DFT results

Heusler GeLiPd<sub>2</sub> (Fm-3m), (1 1 0) face, 4.2 Å film by PBEsol => density of states within about 0.2 eV of the Fermi level 0.420 states/eV per atom
rhombohedral GeS (R3m), (11-20) face, 5.6 Å film by GLLB-SC => calculated band gap 1.06 eV; vs observed: bulk GeS (orthorhombic, Pnma): band gap = 1.8 eV
trigonal Mg<sub>4</sub>STe<sub>3</sub> (P3m1), Sb on the Te site (site 2 of 3), 1 in 12 by LDA (remark: doubtful: the moment doesn't fit the electron count, so bands are partly filled on this k-mesh) => net spin moment of the cell 0.817 μB, largest spin moment on one atom 0.183 μB
trigonal F<sub>6</sub>K<sub>2</sub>Pt (P-3m1) by HSE06@PBE => calculated smallest direct gap 4.681 eV
trigonal AlN<sub>4</sub>Ti<sub>3</sub> (P3m1), (11-20) face, 4.8 Å film by rev-vdW-DF2 (remark: doubtful: it includes the strain energy of another functional's geometry) => surface energy 1.77 J/m²
rock-salt NZr (Fm-3m), (0 0 1) face, 9.1 Å film by LDA (remark: doubtful: it includes the strain energy of another functional's geometry) => surface energy 1.87 J/m²
NbTa2VSe8 (P-1) by PET-OMat-S (machine-learned potential) (remark: not the ground state) => formation energy -0.62 eV per atom
monoclinic BiBrCdO<sub>2</sub> (P2<sub>1</sub>/m) by HSE06@PBE => calculated band gap 3.49 eV; vs observed: BiBrCdO2 (alloy, I4/mmm): band gap = 2.76 eV (nanostructure, diffuse reflectance)
ScInN2 (R-3m), (11-20) surface, 8.2 Å film by r2SCAN => work function 4.23 eV
VWN2 (P-6m2), O substituting for N, 25% O by SCAN => density of states within about 0.4 eV of the Fermi level 0.350 states/eV per atom
rhombohedral MoSeTe (R3m), 2D sheet, 1 layer by PBEsol (remark: doubtful) => electron affinity 4.18 eV
hexagonal graphite (C), N substitutional (site 1 of 2), 3.57% N by rev-vdW-DF2 => calculated gap between filled and empty levels 0.000 eV
cubic Ca<sub>4</sub>Cl<sub>5</sub>F<sub>3</sub> (P-43m) by PBEsol (remark: doubtful) => hole mass (harmonic mean over directions) 0.990 m_e
tetragonal O<sub>6</sub>SnSr<sub>2</sub>Ti (I4/m), Nb on the Ti site, 1 in 4 by PBE => lattice constant a 5.679 Å, lattice constant c 8.171 Å, mean distance from the doped site to its 6 nearest neighbours 1.994 Å, change in volume per atom 1.841 %
Mg4Ta2Se9 (P-3c1), neutral O interstitial, 30-atom cell, from the pure elements by LAK (remark: doubtful: it includes the strain energy of another functional's geometry) => formation energy -1.71 eV
CdI2-type Te<sub>2</sub>Ti, 2D sheet, 1 layer by LDA => density of states within about 0.2 eV of the Fermi level 0.465 states/eV per atom
tetragonal Ba<sub>2</sub>O<sub>6</sub>PbSn (I4/m) by SevenNet-l3i5 (machine-learned potential) => volume 15.6 Å³ per atom
orthorhombic BrIIn<sub>2</sub> (Amm2), (0 1 0) face, 4.6 Å film by PBEsol => electron affinity 3.45 eV
Ga3AlO6 (Cm), Sn substituting for Ga (site 3 of 3), 1 in 9 by r2SCAN (remark: doubtful: it includes the strain energy of another functional's geometry) => substitution energy 3.49 eV
B82-AlZr<sub>2</sub>, neutral Zr vacancy (11-fold site), 36-atom cell, Zr-rich by PBE (remark: doubtful: it includes the strain energy of another functional's geometry) => formation energy 2.37 eV
Hf2N2O (C2/c), (001) surface, 4.8 Å film by PBEsol => calculated band gap 0.49 eV
GaAl2Bi3 (Imm2), (010) surface, 13.5 Å film by PBEsol => surface energy 0.50 J/m²
monoclinic MoS<sub>5</sub>SeW<sub>2</sub> (Cm), 2D sheet, 2 layers by LDA (remark: doubtful) => ionization energy 5.76 eV
tetragonal PtSi<sub>4</sub> (P4/nbm), (1 0 1) face, 3.6 Å film by PET-OMat-S (machine-learned potential) => surface energy 0.80 J/m²